Sr2YSb3Te8 (C2/m) was studied in r2SCAN+rVV10, where its mean atomic volume equals 36.6 Å3/atom. the Na1 O2 Ta1(0001) surface (P6_3/mmc) was studied in DFT (r2SCAN), where its workfunction equals 2.49 eV. Within isotropic Eliashberg theory in r2SCAN, B1 Y1 (R-3m) is found to have an isotropic Eliashberg T_c of 4.2 K. Within hybrid DFT (HSE06), ZnMoO4 (P-1) is found to have a calculated minimum direct energy gap of 5.17 eV. As measured, it has an optical gap of 3.96 eV (roughly, as the cut-off of a 2 mm thickness, at an unstated temperature, by optical transmission, on a single crystal). Os2 Si1 V1 (Fm-3m) was studied in DFT (r2SCAN), where its modulus of rigidity (G) equals 158 GPa and its tensile modulus equals 406 GPa. Within DFT (r2SCAN), Be4SeO7 (F-43m) is found to have a K_0 of 201 GPa. (C2H6)(CH4)(HCl)2(PBrF2) (P1) was studied in r2SCAN+rVV10, where its modulus of rigidity (G) equals 3 GPa and its tensile modulus equals 7 GPa. Hf1 Nb3 O6 (R-3) (temperature: 300) was studied in Boltzmann equation in PET-MAD, on a structure that the potential relaxed and DFT didn't, where its MLIP-BTE ⟨κ_lat⟩ at 300 K equals 8.68 W m-1 K-1, its phonon thermal conductivity in the direction of highest conductivity at 300 K from Boltzmann transport calculations with an ML potential equals 10.17 W m-1 K-1, its κ_L along the lowest-κ direction at 300 K (MLIP, BTE) equals 7.94 W m-1 K-1, its highest-to-lowest directional ratio of lattice thermal conductivity κ_l at 300 K obtained by solving the BTE with a machine learning potential (MLP) equals 1.28, its MLIP-BTE average κ_lat at 300 K with no isotope scattering equals 8.69 W m-1 K-1 and its mean ratio of phonon linewidth to phonon frequency at 300 K from the Boltzmann equation with MLIP force constants equals 1.35 %.